According to DFT (PBEsol), Ba₂SnTiO₆ (Pmm2) (lattice parameters set to Sr₂SnTiO₆ values) has a mean distance to the nearest neighbour of 2.106 Å and a mean distance from the Ba site to its 12 nearest neighbours of 2.817 Å.

At the DFT (PBEsol) level, ScZnAlO4 (R3m) shows a shear modulus (Hill average) of 70.49 GPa, a Young's modulus (Hill average) of 187.7 GPa, an elastic constant C11 of 284.3 GPa, an elastic constant C12 of 138.3 GPa and an elastic constant C13 of 130.1 GPa.

At the DFT (PBE) level, PbCaRu₂O₆ (I-42m) shows a magnetic moment of 0.34 μB per atom.

At the LAK level, PdPt₂NiSi₄ (Pm) (under 2 GPa) shows a density of states within about 0.2 eV of the Fermi level of 0.252 states/eV per atom.

At the r2SCAN meta-GGA level, MnO₂ (P4₂nm) shows a lattice constant a of 4.392 Å, a lattice constant c of 2.863 Å, a density of 5.229 g/cm³, a mean distance to the nearest neighbour of 1.865 Å, a shortest distance from O to its first shell of neighbours of 1.865 Å and a longest distance from O to its first shell of neighbours of 1.895 Å. When MnO2 (pyrolusite, P42/mnm) is measured, the density is 5.06 g/cm³ (single crystal).

According to DFT-LDA, Ba₂ZrSnO₆ (P4/mmm) has a calculated smallest direct gap of 2.489 eV. Experiment gives BaZr0.5Sn0.5O3 (alloy, Pm-3m) a band gap of 4.2 eV (UV-vis diffuse reflectance at room temperature).

According to DFT (PBE), Ti₂NBr (Pmm2) (-0.75% (001) biaxial strain) has a longest distance from Br to its first shell of neighbours of 3.432 Å and a strain normal to the (001) plane of 0.455 %.

According to DFT (PBEsol), FePt₂Pd (P4/mmm) (lattice parameters set to FePt₂Co values) has a magnetic moment of 1.03 μB per atom.